Simulation summary

Within HSE06 hybrid DFT, the neutral point defect V_Ge (site 4 of 6) in SnGe6Se3Te4 (No. 8) (42-atom cell, from the pure elements) (remark: doubtful: it includes the strain energy of another functional's geometry) is found to have a ΔE_f of 0.28 eV.
AuAlS2 (No. 13) was studied in TM, where its calculated widest gap in the density of states around E_F equals 0.639 eV and its calculated energy gap between occupied and unoccupied states equals 0.639 eV.
Within r2SCAN meta-GGA, CaMgLa2(110) surface (No. 123) (5.7 Å film) is found to have a surface formation energy of 0.65 J/m2.
Within r2SCAN meta-GGA, Ti4TaRu3Cu2(11-20) surface (No. 160) (8.7 Å film) is found to have an electron work function of 4.36 eV.
Experimentally, WS2 (P63/mmc) has a volume of 17.68 Å³/atom (diffraction). 2H-WS2 was studied in PET-OMat-S+D3(BJ) (machine-learned potential), where its cell volume per atom equals 17.6 Å^3/atom.
The neutral point defect V_Ag in CaAg2Zn2 (No. 139) (25-atom cell, from the pure elements) was studied in r²SCAN+D3(BJ)-ATM, where its ΔE_f equals 0.94 eV.
NbW4Mo (No. 12) was studied in r2SCAN meta-GGA, where its calculated band gap equals 0.00 eV.
The neutral point defect V_O in KLi6BiO6 (No. 166) (28-atom cell, from the pure elements) was studied in DFT-LDA (remark: doubtful: it includes the strain energy of another functional's geometry), where its ΔE_f equals 3.76 eV.
A two-dimensional crystal of VSe2H (No. 160) (1 layer) was studied in vdW-DF3-opt1, where its ΔE_f equals -0.56 eV per atom.
The point defect Sb_Au in Ti3AuH3 (No. 223) (1 in 4) was studied in r2SCAN meta-GGA, where its density of states within about 0.4 eV of the Fermi energy equals 0.497 states/eV per atom.
As substituting for Si in MoNi2Si2 (P4/mbm) (1 in 12) was studied in r2SCAN meta-GGA, where its cell parameter a equals 6.746 angstrom, its c equals 2.629 angstrom, its average nearest-neighbor distance at the 11-coordinate dopant site equals 2.534 angstrom and its lattice volume change on a per-atom basis equals 1.097 %.
Within DFT-LDA, TiV2Mo (F-43m) is found to have a density of states within about 0.4 eV of the Fermi energy of 1.661 states/eV per atom.
H8CdCuO4Cl4 (P-1) was studied in r²SCAN0, where its calculated energy gap between occupied and unoccupied states equals 4.703 eV and its maximum spin magnetic moment on a single atom equals 0.754 μ_B.
Zn substituting for Hg (site 1 of 2) in MgCd2Hg2Te5 (Cm) (1 in 6) was studied in r2SCAN meta-GGA, where its cell parameter a equals 15.26 angstrom, its b lattice parameter equals 4.615 angstrom, its c equals 11.27 angstrom, its average nearest-neighbor distance at the 4-coordinate dopant site equals 2.671 angstrom and its lattice volume change on a per-atom basis equals -1.434 %.
Within optB88-vdW, the point defect W_Sc (3-fold site) in Sc3C2Sb (No. 194) (1 in 18) (remark: doubtful: the cells may differ in a second way, such as a distortion that only some of them made, so their differences needn't come from the stated change) is found to have a density of states within about 0.4 eV of the Fermi energy of 0.332 states/eV per atom.
Experimentally, bulk AlAs (cubic, F-43m) has a band gap of 2.16 eV (indirect). Within SCAN, the (110) surface of zinc-blende AlAs (F-43m) (6.0 Å film) is found to have a calculated band gap of 0.57 eV.
VRh2Ga(100) surface (No. 139) (5.9 Å film) was studied in SOGGA, where its density of states within about 0.2 eV of the Fermi energy equals 1.129 states/eV per atom, its spin polarisation of the electronic states near the Fermi level equals 35.15 % and its maximum spin magnetic moment on a single atom equals 1.649 μ_B.
Within DFT (PBEsol), a neutral Ge vacancy in CsGeBrI2 (P1) (30-atom cell) is found to have a calculated widest gap in the density of states around E_F of 0.901 eV and a calculated energy gap between occupied and unoccupied states of 0.000 eV.
CdHg2S2Se (Cmc21) was studied in Stillinger-Weber (force field), where its modulus of rigidity (Hill average) equals 26.76 GPa, its modulus of elasticity (Hill average) equals 70.11 GPa, its ν_VRH equals 0.310, its polycrystalline P-wave velocity equals 3.726 km s⁻¹, its v_t (polycrystal) equals 1.955 km s⁻¹ and its Debye temperature (elastic) equals 219.9 K.
MnFe2Co9 (No. 123) was studied in SevenNet-l3i5 (machine-learned potential), where its ΔE_f equals 0.10 eV per atom.
Within DFT (PBEsol), HfTiInN(11-20) surface (No. 164) (7.9 Å film) is found to have an electron work function of 3.52 eV.
Within PET-OMat-S (machine-learned potential), PuTa2Rh9 (No. 164) is found to have a modulus of rigidity (Hill average) of 130.3 GPa, a modulus of elasticity (Hill average) of 332.0 GPa, a maximum phonon frequency at Γ (simulation cell) of 233.4 cm⁻¹, an alloy formation enthalpy from the Pm-3m parent compounds PuRh3 and TaRh3 of 72.53 meV/atom, a ν_VRH of 0.274 and a polycrystalline P-wave velocity of 5.460 km s⁻¹.
Y6AuSe5 (No. 12) was studied in SOGGA, where its density of states within about 0.4 eV of the Fermi energy equals 0.402 states/eV per atom.
Within DFT-LDA, a neutral Sb interstitial in BaMg2Sb2 (C2/c) (40-atom cell, from the pure elements) (remark: doubtful: it includes the strain energy of another functional's geometry) is found to have a ΔE_f of 0.94 eV.
Ir4Ni(10-11) surface (No. 166) (9.3 Å film) was studied in MS-B86bl, where its calculated band gap equals 0.00 eV.
HgZnO2(110) surface (No. 122) (3.5 Å film) was studied in PBEsol+D3(BJ), where its surface formation energy equals 1.02 J/m2.
LaAg3Zn2 (No. 194) was studied in DFT (PBEsol), where its cell volume per atom equals 19.5 Å^3/atom.
The (0001) surface of Ta5W2 (R-3m) (13.0 Å film) was studied in r²SCAN+rVV10, where its density of states within about 0.2 eV of the Fermi energy equals 1.111 states/eV per atom.
BaAg2Sb2 (No. 67) was studied in r2SCAN meta-GGA, where its density of states within about 0.4 eV of the Fermi energy equals 0.310 states/eV per atom.
Within r²SCAN+SOC, the point defect Sr_Hf in Hf3Zn3N (No. 227) (1 in 12) (remark: doubtful: it includes the strain energy of another functional's geometry) is found to have an energy of substitution of 2.45 eV.
Y2ZrAs3(001) surface (No. 139) (16.8 Å film) was studied in r2SCAN meta-GGA, where its average nearest-neighbor distance equals 2.782 angstrom, its film thickness t from the outermost nuclear positions equals 14.23 angstrom and its minimum interatomic distance equals 2.746 angstrom.
Pd6Cu2Ge(100) surface (No. 12) (8.0 Å film) was studied in r²SCAN+SOC, where its surface formation energy equals 1.64 J/m2.